Calculated properties

PBEsol predicts that a S atom occupying a P lattice site (next to 4 Ga) in AsGa2InP2 [P3m1] (substitution level 1/8) (remark: doubtful) has a total spin magnetic moment of the cell of 0.215 μ_B and a maximum spin magnetic moment on a single atom of 0.018 μ_B. PBEsol+D3(BJ) predicts that the (110) surface of InGaSe2 [P4/mmm] (8.5 Å film) (remark: doubtful: the k-mesh, or the interpolation on it, may be too coarse) has a work function of 4.55 eV. rev-vdW-DF2 predicts that Sb2SeTe2 [R3m] has a calculated minimum direct band gap of 0.214 eV. In the lab, Sb2SeTe2 (alloy, R-3m) shows a band gap of 0.42 eV (98 K, FTIR). LDA predicts that the (010) face of B2FeNi [Pmc21] (7.8 Å thick) (remark: doubtful: it includes the strain energy of another functional's geometry) has a γ_surf of 3.35 J/m². PBEsol predicts that IrO2 [Cmmm] ((110) biaxial strain, ε_∥ = +1%) has an average DOS within approximately ±0.4 eV of the Fermi level of 0.474 states/eV per atom. LDA gives a slab cut parallel to the (100) plane of In3ScTe4 (film thickness ~8 Å) a cell parameter a of 6.896 Å, a lattice parameter b of 8.217 Å, an average nearest-neighbor distance of 2.911 Å and a thickness between the outermost atoms of 7.201 Å. PET-OMat-S+D3(BJ) (machine-learned potential) predicts that a neutral Cd-site vacancy (next to 1 S and 3 Se) in ordered CdS0.5Se0.25Te0.25 [R3m] (32 atoms per supercell, pure elements as reference) has a formation enthalpy of 2.78 eV. PBE predicts that the (11-20) face of CuPt-ordered In0.5Ga0.5Sb (6.8 Å thick) has a conduction band minimum below the vacuum level of 4.43 eV.